First-principles data

Ti₅Hf₃N₈ (space group P2/m), +3% biaxial strain in the (001) plane / GGA-PBEsol / volume per atom 10.5 A^3/atom
tetragonal InLiO₂, +2.4% biaxial strain in the (001) plane / GGA-PBEsol / volume per atom 11.1 A^3/atom
Al₂GaInSe₆ (space group Pm) / MACE-MPA-0 (machine-learned potential) / volume per atom 27.7 A^3/atom
BaPbO2S (space group P4/mmm) / PET-OMat-S (machine-learned potential) / volume per atom 20.7 A^3/atom
MoW₃Se₄Te₄ (space group Pmm2), +3% biaxial strain in the (010) plane / PET-OMat-S+D3(BJ) (machine-learned potential) / volume per atom 23.4 A^3/atom
Al₂NiCo (space group Pm), +0.8% biaxial strain in the (001) plane / PET-OMat-S (machine-learned potential) / volume per atom 12.5 A^3/atom
Cu₄KO₃ (space group P4/mmm) / MACE-MPA-0 (machine-learned potential) / volume per atom 13.9 A^3/atom
Th2InH4 (space group I4/mcm) / r²SCAN / volume per atom 14.2 A^3/atom
HfTiCN (space group R3m), +3.6% uniaxial strain along [1-100] / r²SCAN / volume per atom 11.2 A^3/atom
SnCuAg₂ (space group P2₁/m), +3% biaxial strain in the (001) plane / PET-MAD-S 1.6 (machine-learned potential) / volume per atom 17.5 A^3/atom
tetragonal Fe₂BaAs₂ / MACE-MPA-0 (machine-learned potential) / volume per atom 19.6 A^3/atom [expt.: volume 20.43 Å³/atom (293 K, diffraction)]
Cs₂FBr (space group P4/mbm) / SevenNet-0 (machine-learned potential) / volume per atom 37.8 A^3/atom
AlInSb₂ (space group P-4m2), -1% uniaxial strain along [100] / PET-MAD-S 1.6 (machine-learned potential) / volume per atom 32.0 A^3/atom
NaAl2P (space group P6222) / GGA-PBE / volume per atom 21.3 A^3/atom
Mo₃P (space group I-42m), -1.5% uniaxial strain along [001] / GGA-PBEsol / volume per atom 14.1 A^3/atom [expt.: unstrained Mo3P (I-42m): volume 14.46 Å³/atom (173 K, diffraction)]
Mn₃CdTe₄ (space group P-3m1), at 1.5 GPa / GGA-PBE / volume per atom 24.2 A^3/atom
NbSSe (space group P-6m2), P-6m2 order with 5% unlike pairs / PBE+D3(BJ) / volume per atom 19.3 A^3/atom
lithium niobate-type FeTiO₃ / MACE-MPA-0 (machine-learned potential) (remark: not the ground state) / volume per atom 11.0 A^3/atom [expt.: FeTiO3 (R-3): volume 10.53 Å³/atom (diffraction)]
B2 ZnAu, -3.6% biaxial strain in the (001) plane / DFT-LDA / volume per atom 14.9 A^3/atom [expt.: unstrained ZnAu (Pm-3m): volume 15.48 Å³/atom (diffraction)]
Ti₃TaSi₃Ge (space group Pm) / DFT-LDA / volume per atom 14.6 A^3/atom
Sn₂Ag₃Li₃ (space group R3m), +0.5% uniaxial strain along [1-100] / CHGNet 0.3.0 (machine-learned potential) / volume per atom 18.2 A^3/atom
CoRu (space group P3m1) / MACE-MPA-0 (machine-learned potential) / volume per atom 12.6 A^3/atom
ZnAu₂GeS₄ (space group I-42m) / GGA-PBEsol / volume per atom 20.7 A^3/atom
Pb₆S₅Se (space group P-3m1) / PET-OMAD-S (machine-learned potential) / volume per atom 26.2 A^3/atom